Cu (Fm-3m), neutral Cu interstitial, 27-atom cell, from the pure elements; EAM (force field); formation energy E<sub>f</sub>: 4.04 eV
PtCuAl<sub>4</sub> (Cmme), (110) facet, t<sub>film</sub> = 6.7 Å; PET-OMat-S (machine-learned potential); E<sub>surf</sub>: 1.10 J m-2
W<sub>2</sub>MoNbS<sub>8</sub> (P-6m2); GFN1-xTB (tight binding); density of states within about 0.4 eV of the Fermi energy: 0.241 states/eV per atom
L10 NiFe, (110) facet, t<sub>film</sub> = 8.7 Å; WC; density of states within about 0.2 eV of the Fermi energy: 0.878 states/eV per atom; near-E<sub>F</sub> spin polarization: -54.63 %; largest single-site spin moment (m<sub>max</sub>): 2.899 μB
Ti<sub>2</sub>OS<sub>2</sub> (P-6m2), (11-20) facet, t<sub>film</sub> = 8.4 Å; SevenNet-l3i5 (machine-learned potential); E<sub>surf</sub>: 1.07 J m-2
Li<sub>2</sub>ZrN<sub>2</sub> (P-3m1), (10-11) facet, t<sub>film</sub> = 5.0 Å; DFT (PBE) (remark: doubtful: it includes the strain energy of another functional's geometry); E<sub>surf</sub>: 1.25 J m-2
GeSi<sub>2</sub>N<sub>4</sub> (P2<sub>1</sub>/m), (010) facet, t<sub>film</sub> = 7.5 Å; DFT (PBE); mean distance to the closest neighbouring atom: 1.716 Å; separation of the film's two opposite outermost atomic planes: 6.548 Å; min. internuclear distance: 1.613 Å
Ni<sub>3</sub>In<sub>2</sub>Sb<sub>2</sub> (Cm), Co substitutional on Ni (next to 3 In, 2 Ni and 3 Sb), dopant: Co, 6.67%; DFT (PBE); density of states within about 0.4 eV of the Fermi energy: 0.511 states/eV per atom
AgAlO2 (P63/mmc), neutral Al-on-Ag antisite, 32-atom cell; DFT (PBEsol); computed largest eigenvalue gap in the neighborhood of the Fermi level: 0.876 eV; computed E<sub>gap</sub> (HOMO-LUMO): 0.000 eV [expt.: AgAlO2 (Pna21): optical gap = 2.8 eV (give or take 0.1, at an unstated temperature, by diffuse reflectance, on a powder)]
ordered CsBr<sub>0.5</sub>I<sub>0.5</sub> (P4/mmm), (110) facet, t<sub>film</sub> = 6.2 Å; PBE+SOC; conduction band minimum below the vacuum level: 1.47 eV
Os<sub>2</sub>CrFeSb<sub>6</sub>As<sub>2</sub> (Cm); DFT (PBE) (remark: doubtful); net spin moment: 0.15 μB per atom
PtPdSe<sub>2</sub>S<sub>2</sub> (P2<sub>1</sub>/c), (001) facet, t<sub>film</sub> = 5.6 Å; TPSS (remark: doubtful: it includes the strain energy of another functional's geometry); E<sub>surf</sub>: 0.32 J m-2
Fe<sub>2</sub>Co<sub>3</sub>Ga (P4/mmm), (110) facet, t<sub>film</sub> = 4.0 Å; DFT (PBEsol) (remark: doubtful); density of states within about 0.2 eV of the Fermi energy: 1.002 states/eV per atom
Mn2SeTe (Cm), neutral Te vacancy, 32-atom cell; DFT-LDA; total magnetization of the cell: 0.000 μB; largest single-site spin moment (m<sub>max</sub>): 4.301 μB
Au (Fm-3m), (111) surface, 7.2 Å film; r2SCAN meta-GGA; density of states within about 0.2 eV of the Fermi energy: 0.303 states/eV per atom
Zn<sub>5</sub>C<sub>2</sub>Te (P31m), (0001) biaxial strain ε<sub>∥</sub> = -2%, ordered-cell indexing; HSE06 hybrid DFT; computed largest eigenvalue gap in the neighborhood of the Fermi level: 0.682 eV; computed E<sub>gap</sub> (HOMO-LUMO): 0.682 eV
HfCo<sub>2</sub>Si (P4/mmm), (110) facet, t<sub>film</sub> = 3.9 Å; DFT (PBEsol); mean distance to the closest neighbouring atom: 2.447 Å; separation of the film's two opposite outermost atomic planes: 2.313 Å; min. internuclear distance: 2.369 Å
α-BiFeO<sub>3</sub>, La substitutional on Fe, 1 out of 6; vdW-DF2 (remark: doubtful: it includes the strain energy of another functional's geometry); energy of substitution: -3.95 eV
SnPt2Se6 (P-3m1), neutral Se vacancy (site 1 of 3), 36-atom cell; r2SCAN meta-GGA (remark: doubtful: the average over energy may be far from the value at the Fermi level itself, and can even change the other way); density of states within about 0.4 eV of the Fermi energy: 0.202 states/eV per atom
CuPt-ordered In<sub>0.5</sub>Ga<sub>0.5</sub>P, (11-20) facet, t<sub>film</sub> = 7.9 Å; HSE06@PBE; computed minimum direct band gap: 1.513 eV [expt.: bulk In0.5Ga0.5P (CuPt-ordered, R3m): band gap = 1.85 eV (298 K, ordered alloy, smallest gap observed)]
scrutinyite-type SnO<sub>2</sub>, (100) facet, t<sub>film</sub> = 9.6 Å; r2SCAN meta-GGA; computed bandgap energy: 1.38 eV [expt.: SnO2 (Pbcn): band gap = 3.79 eV (film, (100) face, optical transmittance)]
rock-salt PbSe (Fm-3m), (001) facet, t<sub>film</sub> = 15.6 Å; DFT-LDA; conduction band minimum below the vacuum level: 4.08 eV [expt.: PbSe (Fm-3m): electron affinity = 4.2 eV]
ordered Cd<sub>0.5</sub>Hg<sub>0.5</sub>Se (P3m1); HSE06 hybrid DFT; computed bandgap energy: 0.51 eV
ordered Sn<sub>1.5</sub>Ge<sub>1.5</sub>N<sub>4</sub> (P-6), Bi substitutional on Sn, 1 out of 6; DFT (PBEsol) (remark: doubtful); total magnetization of the cell: 0.333 μB; largest single-site spin moment (m<sub>max</sub>): 0.056 μB